Calculated properties

Within hybrid DFT (HSE06), ordered LiTa0.75Nb0.25O3 (space group Im-3m) is found to have a calculated Eg of 3.54 eV. Experimentally, LiTa0.75Nb0.25O3 (alloy, R3c) has a band gap of 4.18 eV (diffuse reflectance).
Al5B2N5P2 (space group R3m) was studied in vdW-DF-cx, where its D(E) averaged from about 0.4 eV below to about 0.4 eV above EF equals 0.252 states/eV per atom.
La2NP (space group P4/nmm) was studied in optPBE-vdW, where its volume per atom equals 24.5 A^3/atom.
Within rSCAN, Zr4PtGa (space group I422) is found to have a D(E) averaged from about 0.2 eV below to about 0.2 eV above EF of 0.982 states/eV per atom.
Within DFT (r2SCAN), KAgO2 (space group Pmmm) is found to have a volume per atom of 15.7 A^3/atom.
the Fe-Ir-Al compound FeIr2Al4 (space group I4/mmm) was studied in DFT (r2SCAN), where its ΔEf equals -0.65 eV per atom.
the In-Sc-Pt-Ga compound InScPt2Ga2 (space group P-3m1) was studied in DFT (PBEsol), where its ΔEf equals -0.75 eV per atom.
Sr3Ta2TiO9 (strontium tantalum titanium oxide) (space group P-3m1) was studied in revTPSS, where its volume per atom equals 12.9 A^3/atom.
Within TPSS, CaAgTe2 (calcium silver telluride) (space group P4/mmm) (constrained to the CaAgSe2 lattice) is found to have a D(E) averaged from about 0.2 eV below to about 0.2 eV above EF of 0.406 states/eV per atom and a ⟨vF⟩ of 5.986 10⁵ m/s.
the Lu-Zn-Ni compound Lu2ZnNi2 (space group Immm) ([100] axis strained uniaxially by -3%) was studied in HISS, where its D(E) averaged from about 0.2 eV below to about 0.2 eV above EF equals 0.455 states/eV per atom, its strain energy per atom equals 4.876 meV/atom and its applied uniaxial stress (σ > 0 for tension) equals -3.095 GPa.
Within SevenNet-0 (machine-learned potential), Sr4Ga3Ge (strontium gallium germanide) (space group Pmm2) (remark: without LO-TO splitting) is found to have a maximum zone-center phonon frequency (no LO-TO splitting) of 151 1/cm.
La2RhIn8 (space group P4/mmm) was studied in optB88-vdW, where its D(E) averaged from about 0.4 eV below to about 0.4 eV above EF equals 0.436 states/eV per atom.
Within r2SCAN+D3(BJ)-ATM, the Sr-Cd-Zn-Ag compound SrCd6ZnAg3 (space group Amm2) is found to have a D(E) averaged from about 0.4 eV below to about 0.4 eV above EF of 0.380 states/eV per atom.
zinc tungstate (space group C2) was studied in PET-OMAD-S (machine-learned potential), where its volume per atom equals 11.4 A^3/atom. Experimentally, ZnWO4 (P2/c) has a volume of 11.07 Å³/atom (293 K, diffraction).
ordered Ga0.4Al0.6P0.2As0.8 (space group Imm2) was studied in LAK, where its electron effective mass m* equals 0.24 mₑ.
Within AM05, the Nb-Co compound NbCo2 (space group P63/mmc) is found to have a D(E) averaged from about 0.4 eV below to about 0.4 eV above EF of 1.471 states/eV per atom, a spin polarization near EF of -6.03 % and a largest single-site spin moment (m_max) of 0.570 μ_B.
the Ir-Mn compound IrMn (space group P4/mmm) ((001) plane strained biaxially by +1%) was studied in PET-OMat-S (machine-learned potential), where its volume per atom equals 13.5 A^3/atom. In the lab, unstrained IrMn (P4/mmm) shows a volume of 13.53 Å³/atom (diffraction).
Within DFT (PBEsol), Ir2Si (iridium silicide) (space group P-62m) is found to have a volume per atom of 13.8 A^3/atom.
C10H4N2S2 (space group P-1) (+1% equibiaxial strain in (010), other strain components zero) was studied in HSE06+D3, where its calculated min. direct gap equals 3.036 eV and its hole effective mass mh* harmonically averaged over directions equals 2.265 mₑ.
Within DFT (PBEsol), Ta5VRhSb (tantalum vanadium rhodium antimonide) (space group Pmm2) is found to have a D(E) averaged from about 0.2 eV below to about 0.2 eV above EF of 1.307 states/eV per atom, a spin polarization near EF of 2.86 %, an isotropic shear modulus μ (Hill approximation) of 77.85 GPa, a modulus of elasticity (Hill average) of 208.0 GPa, a largest single-site spin moment (m_max) of 0.188 μ_B and a Poisson's ratio (Hill) of 0.336.
carbon disulphide (space group Cmce) (at 4 GPa) was studied in r2SCAN+D3(BJ), where its volume per atom equals 19.9 A^3/atom.
Within DFT (r2SCAN), K2CdSiTe4 (space group I-42m) ((110) plane strained biaxially by +3%) is found to have a volume per atom of 35.1 A^3/atom.
Within DFT (PBEsol), the Ir-Zn-Al compound Ir2ZnAl (space group P42/mmc) is found to have a ΔEf of -0.57 eV per atom.
AcCd2BiO6 (actinium cadmium bismuth oxide) (space group R3) was studied in mBJ, where its hole effective mass mh* harmonically averaged over directions equals 2.761 mₑ.
xenon (space group Fm-3m) was studied in DD-r2SCANH (remark: doubtful: the result may owe much to the strain of another method's geometry), where its E_onset (α = 10 μm⁻¹) equals 10.45 eV, its reflectance (589 nm) equals 3.286 %, its refractive index at 589 nm equals 1.443, its refractive index at 193 nm equals 1.530 and its absorption index k at 193 nm equals 0.000. In experiments on Xe (solid, Fm-3m), the refractive index is 1.443 (at 546.1 nm, solid at the triple point).
Within hybrid DFT (HSE06), bcc niobium metal is found to have a volume per atom of 17.9 A^3/atom. In the lab, it shows a volume of 18.56 Å³/atom (diffraction).
Within DFT (r2SCAN), La2PdCdSb2O2 (space group P-4m2) is found to have a D(E) averaged from about 0.2 eV below to about 0.2 eV above EF of 0.290 states/eV per atom.
Within HSE06+BSE, Rn (space group Im-3m) is found to have a ground-state direct-exciton binding energy of 1.111 eV, a lowest optically allowed excitonic transition energy of 4.953 eV and a BSE refractive index at 589 nm of 1.715.
Within DFT (r2SCAN), Mn4FeRu3Ni4Ga4 (space group P-43m) ([111] axis strained uniaxially by +0.75%) is found to have a volume per atom of 12.5 A^3/atom.
Within DFT (PBEsol), Cu3AuS2 (space group R32) is found to have a hole effective mass mh* harmonically averaged over directions of 1.200 mₑ.
Fe2WCSn (space group P4/mmm) ((001) plane strained biaxially by +1%) was studied in DFT (LDA) (remark: doubtful), where its magnetocrystalline anisotropy K per atom (K > 0 for an easy axis) equals 0.065 meV/atom and its Ku equals 0.836 MJ/m³.
Mo3CrAl2C2 (molybdenum chromium aluminum carbide) (space group P3m1) (shear strain of +2.25% between the [1-100] and [11-20] directions) was studied in DFT (r2SCAN), where its average nearest-neighbor distance equals 2.223 angstrom, its minimum distance from C to its nearest neighbors equals 1.968 angstrom and its largest C–ligand distance in the first coordination shell equals 2.127 angstrom.